Calculated properties

compound	space group	system	method	remark	result	measured
Mo3Ir2Ni	Amm2	-	BEEF-vdW	-	average DOS within approximately ±0.4 eV of the Fermi level 0.862 states/eV per atom	-
Ta7VC8	P-1	neutral C vacancy (site 3 of 4), 32-atom cell	r2SCAN	-	average DOS within approximately ±0.4 eV of the Fermi level 0.348 states/eV per atom	-
TaVMoC2	R3m	point defect Mo_{V}^{0}, 35-atom simulation cell	PBEsol	-	average DOS within approximately ±0.4 eV of the Fermi level 0.586 states/eV per atom	-
aluminium (Al)	Fm-3m	point defect Ta_{Al}, 1.85% Ta substitution	MN15-L	doubtful: the k-mesh, or the interpolation on it, may be too coarse	average DOS within approximately ±0.4 eV of the Fermi level 0.353 states/eV per atom	-
ScPt2Zn3	P6/mmm	Ti substituting for Sc, 1 in 6	HSE06	-	average DOS within approximately ±0.4 eV of the Fermi level 0.383 states/eV per atom; spin polarisation in the vicinity of the Fermi level -5.52 %; largest single-site spin moment (m_max) 0.936 μB	-
Hf4Nb2TiC7	Imm2	point defect Ta_{Nb} (site 1 of 2), 1 out of 4	r2SCAN	-	average DOS within approximately ±0.4 eV of the Fermi level 0.228 states/eV per atom	-
WVS3Se	P3m1	-	r2SCAN+D3(BJ)	-	average DOS within approximately ±0.4 eV of the Fermi level 0.180 states/eV per atom; spin polarisation in the vicinity of the Fermi level -48.05 %; largest single-site spin moment (m_max) 0.972 μB	-
Zr2Ti4MoN7	P-1	point defect V_{N}^{0} (next to 1 Mo, 4 Ti and 1 Zr), 42-atom simulation cell	HSE06	doubtful: the cells may differ in a second way, such as a distortion that only some of them made, so their differences needn't come from the stated change	average DOS within approximately ±0.4 eV of the Fermi level 0.293 states/eV per atom	-
C14 Be2W	-	point defect V_{Be}^{0} (site 2 of 2), 36-atom simulation cell	rSCAN	-	average DOS within approximately ±0.4 eV of the Fermi level 0.252 states/eV per atom	-
molybdenum mononitride (MoN)	P6_3/mmc	point defect Zn_{Mo} (site 1 of 2), 6.25% Zn substitution	r2SCAN	-	average DOS within approximately ±0.4 eV of the Fermi level 0.354 states/eV per atom	-
In6AlP3As4	Cm	point defect V_{In}^{0} (site 4 of 6), 42-atom simulation cell	r2SCAN+rVV10+SOC	doubtful: the cells may differ in a second way, such as a distortion that only some of them made, so their differences needn't come from the stated change	average DOS within approximately ±0.4 eV of the Fermi level 0.411 states/eV per atom	-
HfV6Ga6	Immm	point defect Ga_{V}^{0} (site 1 of 2), 26-atom simulation cell	PBEsol	doubtful: it relaxed to a cell whose proportions differ from the given one's by over 8%	average DOS within approximately ±0.4 eV of the Fermi level 0.764 states/eV per atom	-
BaCo2Ga9	P6/mmm	-	HSE06	-	average DOS within approximately ±0.4 eV of the Fermi level 0.148 states/eV per atom	-
NiAs-type palladium monotelluride	-	point defect Li_{Pd}, 1 out of 16	HSE06	-	average DOS within approximately ±0.4 eV of the Fermi level 0.409 states/eV per atom	-
Ba2FeWO6	Fm-3m	-	optB86b-vdW	-	average DOS within approximately ±0.4 eV of the Fermi level 0.280 states/eV per atom; spin polarisation in the vicinity of the Fermi level -99.84 %; largest single-site spin moment (m_max) 3.644 μB	Ba2FeWO6 (I4/m): ordered moment = 3.49 μB (for Fe, 10 K, neutron powder diffraction)
MgPd2Ag	P4/mmm	-	TASK	-	average DOS within approximately ±0.4 eV of the Fermi level 0.268 states/eV per atom	-